First-principles data

crystal, space group, case, experiment, functional, remark, result
Y3Sc3C2, C2, -, -, r2SCAN, -, volume 22.6 Å³/atom
Al4Sc5La(101) surface, P4/mmm, 13.2 Å thick, -, PBEsol, -, density of states within about 0.2 eV of the Fermi level 0.895 states/eV per atom
SnHgCa2(110) surface, Fm-3m, 10.7 Å thick, -, HSE06, -, electron affinity 3.08 eV
ordered Zr0.25Ti0.75Si0.875Ge0.125, Cm, "neutral Zr_Ti defect (site 5 of 5), 32-atom simulation cell, with respect to the elemental phases", -, OFR2, doubtful: it includes the strain energy of another functional's geometry, formation energy -0.42 eV
Al2Au2U(110) surface, Cmme, 4.3 Å thick, -, PBEsol+SOC, not the ground state, work function 4.23 eV
GaNi8Pt2(110) surface, C2/m, 3.5 Å thick, -, HISS, -, calculated band gap 0.00 eV
BaHfN2, P4/nmm, -, "band gap = 2.17 eV (polycrystal, optical absorption edge)", RS-DDH, -, calculated widest gap near the Fermi level 2.366 eV; calculated gap between filled and empty levels 2.366 eV
SnGeSiO6, P312, "neutral O interstitial, 27-atom cell, from the pure elements", -, LAK, doubtful: it includes the strain energy of another functional's geometry, formation energy 4.12 eV
InKH(11-20) surface, R-3m, 10.2 Å thick, -, HSE06, doubtful: it includes the strain energy of another functional's geometry, surface energy 0.40 J/m2
Ag5Pd4, I4/mmm, -, -, SOGGA, -, density of states within about 0.2 eV of the Fermi level 0.458 states/eV per atom
GaAgCa2N(010) surface, P21/m, 5.4 Å thick, -, HSE06, doubtful: it includes the strain energy of another functional's geometry, surface energy 0.96 J/m2
ordered CsRhSe1.5S0.5, Cm, -, -, r2SCAN, doubtful, hole mass (harmonic mean over directions) 0.988 m_e
Pt3S2Se2Te2, P3m1, -, -, r2SCAN+rVV10, -, lattice constant a 3.783 Å; lattice constant c 15.68 Å
ordered Hg0.6Zn0.4Te(100) surface, C2, 15.0 Å thick, -, HISS, -, electron affinity 4.12 eV
Al3Ir, P63/mmc, "Pd_Ir defect, x_Pd = 25%", -, rSCAN, -, density of states within about 0.4 eV of the Fermi level 0.227 states/eV per atom
InZnMoF6(11-20) surface, P312, 11.0 Å thick, -, N12, doubtful: it includes the strain energy of another functional's geometry, surface energy 0.41 J/m2
Ru4Bi7Pb, Cm, -, -, PBEsol, doubtful: the cell and its end members may not have kept one structure, energy of mixing from RuBi2 and RuPb2 in the Pnnm structure 15.87 meV/atom
ordered Ba0.5Ca0.5MgPH, Imma, -, -, AM05, doubtful: it includes the strain energy of another functional's geometry, energy of mixing from BaMgPH and CaMgPH in the P4/nmm structure 12.64 meV/atom
Sc4C2F, R-3m, -, -, r2SCAN, without LO-TO splitting, highest zone-center phonon 539 cm-1
Y2Sc3In3N8, P-4m2, -, -, HSE06, -, lattice constant a 4.663 Å; lattice constant c 9.280 Å
AuRh2Ba5, Fmmm, "neutral Vac_Rh defect (site 2 of 2), supercell size: 32 atoms", -, PBEsol, -, density of states within about 0.4 eV of the Fermi level 0.685 states/eV per atom
PbSn5Se6, C2/m, "neutral Sn vacancy (site 3 of 3), 36-atom cell", -, r2SCAN, "doubtful: the cells may differ in a second way, such as a distortion that only some of them made, so their differences needn't come from the stated change", mean outward shift of the defect site's first shell of neighbours 0.091 Å; largest shift of a host atom 0.168 Å
MgSc2CSn, P2/m, "Ca_Mg defect, 1 out of 6", -, PBEsol, -, substitution energy 0.12 eV
SnAuPd4(110) surface, C2/m, 14.2 Å thick, -, LDA, doubtful: it includes the strain energy of another functional's geometry, surface energy 1.93 J/m2